First-principles data

Crystal  Symmetry  Method  Result  expt.
LiAsP₂O₇  No. 4  DD-r²SCANH with spin-orbit coupling  excess of the smallest direct bandgap over the fundamental bandgap at the DD-r2SCANH level 0.12 eV  -
Rb2TiNF3  Imm2  HSE06 hybrid DFT  theoretical energy gap 3.8 eV  -
BaCdTiSe4  I-4  r2SCAN meta-GGA  total magnetic moment per atom 0.0 μ_B/atom  -
Rb₃BiS₄  No. 161  r2SCAN meta-GGA  total magnetic moment per atom 0.0 μ_B/atom  -
beta-antimony tribromide  -  r²SCAN+rVV10  average volume per atom 33 Å³ per atom  volume = 34.31 Å³/atom (diffraction)
spinel HgAl₂S₄  -  DD-r²SCANH with spin-orbit coupling  excess of the smallest direct bandgap over the fundamental bandgap at the DD-r2SCANH level 0.00 eV  -
PbNbS₂  No. 187  linear response in PBEsol, with spin-orbit coupling  λ with SOC 0.45  -
SrBrCl  No. 129  HSE06 hybrid DFT  total magnetic moment per atom 0.0 μ_B/atom  -